Q: What does DFT (r2SCAN) give for SnSi3O8 (No. 12)?
A: The volume is 9 Å³/atom.

Q: What does PBE+D3(BJ) give for WMo3S5Se3 (No. 6) (+2% uniaxial deformation along [010])?
A: The volume is 19 Å³/atom.

Task: estimate the rVV10 result for B2NP (No. 187).
Answer: volume 13 Å³/atom

Q: What does DFT-PBE give for HfWN2 (hafnium tungsten nitride) (No. 44)?
A: The volume is 11 Å³/atom.

Task: estimate the DFT-PBE result for KLaZr2O6 (Pmma) (+0.75% biaxial strain in the (001) plane).
Answer: volume 14 Å³/atom

Task: estimate the rigid-ion Morse (force field) result for rock-salt CaO (Fm-3m).
Answer: volume 14 Å³/atom
Experimentally, CaO (Fm-3m) has a volume of 13.95 Å³/atom (298 K, diffraction).

Task: estimate the DFT (r2SCAN) result for CdHgZn2S4 (P3m1) (+2% biaxial strain in the (0001) plane).
Answer: volume 23 Å³/atom

Task: estimate the DFT-PBEsol result for ScAl2Sb3 (scandium aluminum antimonide) (No. 187).
Answer: volume 24 Å³/atom